optB88-vdW predicts that ScVBr6 (space group No. 162) (-2% uniaxial strain parallel to [1-100]) has a net magnetic moment μ of 0.25 μB per atom.
GGA-PBEsol predicts that BaMnSb2 (space group I4/mmm) (-2.4% biaxial strain in the (100) plane) has a net magnetic moment μ of 0.00 μB per atom.
GGA-PBEsol predicts that MnFeNi2P2 (space group No. 31) (biaxially strained by +1% in the (001) plane) has a net magnetic moment μ of 0.49 μB per atom.
GGA-PBEsol predicts that MgCoO2 (space group No. 26) (remark: not the ground state) has a net magnetic moment μ of 0.75 μB per atom.
GGA-PBE gives C14 Laves phase TiFe2 a net magnetic moment μ of 0.88 μB per atom.
GGA-PBE gives ScNi5 (space group No. 191) (biaxially strained by +1.2% in the (10-10) plane) a net magnetic moment μ of 0.25 μB per atom.
LDA gives Mn2SeTe (space group No. 187) (biaxially strained by -0.5% in the (11-20) plane) a net magnetic moment μ of 0.00 μB per atom.
GGA-PBEsol gives TiV2NbO8 (space group Immm) (+2.25% shear strain between [100] and [001]) a net magnetic moment μ of 0.25 μB per atom.
r²SCAN gives TiMnO3F2 (space group No. 11) a net magnetic moment μ of 0.43 μB per atom.
PBE+U gives K2FeAlF7 (space group Imma) a net magnetic moment μ of 0.00 μB per atom.
r²SCAN predicts that fct PtFe (at a pressure of 3 GPa) has a net magnetic moment μ of 0.00 μB per atom. Experimentally, PtFe (P4/mmm) at ambient pressure has a net moment of 1.7 μB/atom.
HSE predicts that LaCo2BiO6 (space group R32) (on the lattice of LaTi2BiO6) has a net magnetic moment μ of 0.40 μB per atom.
GGA-PBE gives MnCoPtNi (space group No. 47) (biaxially strained by +3% in the (001) plane) a net magnetic moment μ of 1.34 μB per atom.
LDA gives NaCrSe2 (space group No. 166) (+1.5% uniaxial strain parallel to [1-100]) a net magnetic moment μ of 0.75 μB per atom. Experiment gives unstrained NaCrSe2 (R-3m) a saturation moment per atom of 0.75 μB (single crystal, in a saturating field, 2 K, SQUID magnetometry).
PBE+U predicts that InCr2VO8 (space group No. 12) has a net magnetic moment μ of 0.17 μB per atom.
rev-vdW-DF2 gives MoReSe4 (space group No. 187) a net magnetic moment μ of 0.06 μB per atom.